Calculated properties

pyrochlore Bi2Sn2O7 (Fd-3m) (+1% uniaxial strain along [110]) was studied in DFT (r2SCAN), where its median of the optical transition energies equals 6.523 eV, its E_strained − E_unstrained equals 0.740 meV atom⁻¹ and its applied uniaxial stress (σ > 0 for tension) equals 2.028 GPa.
SrIn2O4 (Ama2) (+1.5% biaxial strain in the (001) plane) was studied in mBJ, where its calculated band gap equals 3.34 eV. As measured, unstrained SrIn2O4 (orthorhombic, Pnma) has a band gap of 3.8 eV (powder, UV-vis diffuse reflectance).
Within DFT-PBEsol, Ba2LaRuO6 (R-3) (+3% uniaxial strain along [0001], other dimensions held) (remark: doubtful: two programs disagree under PBEsol) is found to have an E_strained − E_unstrained of 6.570 meV atom⁻¹.
Ge1 K2 Pb1 S4 Sn1 (Cm) (at the lattice parameters of K2PbSnGeSe4) was studied in DFT (r2SCAN), where its nearest-neighbor distance averaged over all atoms equals 2.708 Å and its mean distance between the S site and its first-shell neighbors equals 2.876 Å.
C6 Si5 Sn1 (R3) (uniaxial strain ∥ [0001]: -3%) was studied in r2SCAN+rVV10, where its effective mass of electrons equals 0.33 m₀.
Within HSE06+D3, C8H20AuF6N4P (C2/m) (at 3 GPa) (remark: doubtful: the k-points may have missed a band edge, or a crossing of bands) is found to have a calculated Eg^dir of 4.826 eV.
Within DFT (r2SCAN), Li1 Te2 Yb1 (R-3m) is found to have an effective mass of electrons of 0.39 m₀.
ordered Mg0.5Zn0.5S (Pmc21) was studied in hybrid DFT (HSE06), where its calculated Eg^dir equals 3.866 eV and its orientationally averaged effective hole mass (harmonic average) equals 0.589 m₀.
Within PBEsol+U, O8 U3 (Cmmm) ((010) plane strained biaxially by +2.25%, remaining dimensions unchanged) is found to have a magnetic moment per atom of 0.18 μB per atom.
Fe3Co2Pt (P-3m1) was studied in MACE-MPA-0 (machine-learned potential), where its incompressibility equals 212 GPa.
Within r2SCAN-L, Ca5Pt4 (C2/m) (remark: doubtful: it includes the strain energy of another functional's geometry) is found to have a formation energy from the elements of -0.91 eV atom⁻¹.
Nb1 Os6 W1 (P-3m1) was studied in rMS-RPBEl, where its density of electronic states g(E) within roughly 0.4 eV on either side of the Fermi level equals 0.880 states/eV per atom.